Simulation summary

Compound, Symmetry, System, Method, Remark, Result, experiment
Ba2ZnMoO6, Fm-3m, -, HSE06, -, calculated direct band gap 3.559 eV, -
In5P4As, R3m, +4.5% shear strain between [0001] and [1-100], HSE06, -, calculated energy band gap 0.99 eV, -
HfZrSi2O8, I-4m2, +0.8% (001) biaxial strain, PBE0@PBE, -, calculated direct band gap 7.862 eV, -
orthorhombic barium titanium oxide, -, uniaxially strained by +1% along [010], MACE-MPA-0 (machine-learned potential), -, cell volume per atom 13.6 Å^3/atom, unstrained BaTiO3 (Amm2): volume 12.85 Å³/atom (diffraction)
orthorhombic perovskite scandium orthoaluminate, -, -0.75% (010) biaxial strain, rigid-ion Morse (force field), -, cell volume per atom 9.4 Å^3/atom, "unstrained ScAlO3 (Pnma): volume 9.30 Å³/atom (293 K, diffraction)"
K2TiWO6, R3m, -, HSE06, -, calculated energy band gap 3.37 eV, -
cubic perovskite SrCoO3, Pm-3m, "-2.4% biaxial strain in the (001) plane, other dimensions held", HSE06, -, magnetic moment per atom 0.41 μB per atom, "unstrained SrCoO3 (cubic perovskite, Pm-3m): saturation moment per atom 0.5 μB"
TiMoN2, P-6m2, -, vdW-DF-C09, -, cell volume per atom 9.7 Å^3/atom, -
Ag3In, P-3m1, -, PBEsol, doubtful, mean density of states in a window of roughly ±0.2 eV centred on E_F 0.259 states/eV per atom; average band velocity magnitude at E_F 11.82 10⁵ m/s, -
indium(II) telluride-I, -, -, PET-OMAD-S (machine-learned potential), without LO-TO splitting, highest-frequency Γ mode without LO–TO splitting 182 cm^-1, -
ferrous chromite, Fd-3m, +2% (001) biaxial strain, PBEsol, doubtful, mean density of states in a window of roughly ±0.4 eV centred on E_F 0.453 states/eV per atom; degree of spin polarisation around E_F 88.62 %, -
TiW, Cmmm, +2% (001) biaxial strain, PBE, -, "mean density of states in a window of roughly ±0.2 eV centred on E_F 1.344 states/eV per atom; average band velocity magnitude at E_F 4.052 10⁵ m/s; strain energy per atom 10.26 meV/atom; average in-plane normal stress (+ tensile, − compressive) 5.070 GPa", -